Formula & Space group & Case & Theory & Remark & V/N [Å³ per atom] & experiment \\
\hline
Au3AgIn3Sb2 & I-4m2 & -3% biaxial strain in the (110) plane & PET-OMAD-S (machine-learned potential) & - & 23 & - \\
MnFe₅CoGe & P2/m & P2/m ordering, 32% unlike pairs & DFT-r2SCAN & - & 12 & - \\
tetragonal zircon BiVO₄ & - & +1.6% equibiaxial strain in (100) & MACE-MPA-0 (machine-learned potential) & - & 15 & unstrained BiVO4 (I41/amd): volume 14.63 Å³/atom (diffraction) \\
U₂RhC₂ & I4/mmm & - & DFT-r2SCAN & doubtful & 15 & - \\
Pt₃AgCu₄ & Pmm2 & uniaxially strained by -3% along [010] & DFT-HSE06 & - & 14 & - \\
BaMg₂GaO₄F & I4/mcm & - & SevenNet-l3i5+D3(BJ) (machine-learned potential) & - & 12 & - \\
Hg5ZnSe3Te3 & P3m1 & - & DFT-r2SCAN & - & 31 & - \\
Ni₃Te₄ & R3̄m & - & DFT-HSE06 & - & 20 & - \\
MgIn2Se4 & P-42m & - & HSE06+D3 & - & 28 & - \\
Y₇Ni₂TeSe & Imm2 & uniaxially strained by -0.5% along [001] & MACE-MPA-0 (machine-learned potential) & - & 26 & - \\
Hf₂TiRu & P4/mmm & -1.5% equibiaxial strain in (001) & OFR2 & - & 18 & - \\
Pb₃CdS₄ & Pmm2 & - & PET-OMat-S (machine-learned potential) & - & 26 & - \\
MnFe & C2/m & - & MEAM (force field) & - & 12 & - \\
ordered Zr₀.₅Ti₀.₅PdCuAl & P4̄m2 & uniaxially strained by +0.75% along [001] & SevenNet-l3i5 (machine-learned potential) & - & 15 & - \\
Pt & Fm-3m & -3.6% uniaxial strain along [001] & LAK & - & 16 & unstrained Pt (Fm-3m): volume 15.09 Å³/atom (diffraction) \\
GeSb2Se2Te2 & R-3m & - & DFT-r2SCAN & - & 27 & - \\
Ti3GeO & Pm-3m & - & DFT-r2SCAN & doubtful & 14 & - \\
GeSi₅ & P3̄m1 & - & GFN1-xTB (tight binding) & - & 22 & - \\
C₂HgN₂Se₂ & C2/m & under 1 GPa pressure & r2SCAN+D3(BJ) & - & 20 & - \\
KRhF6 & R-3 & +1% biaxial strain in the (10-10) plane & PET-OMat-S (machine-learned potential) & - & 16 & - \\
PtCu₁₅ & P6̄m2 & - & EAM (force field) & - & 12 & - \\
Au₂InBi & Pmmm & - & PET-OMat-S (machine-learned potential) & - & 25 & - \\
Fe₃Pd₅ & P4/mmm & - & PET-OMat-S (machine-learned potential) & - & 14 & - \\
TaTiW₂ & Fm3̄m & - & DFT-HSE06 & - & 16 & - \\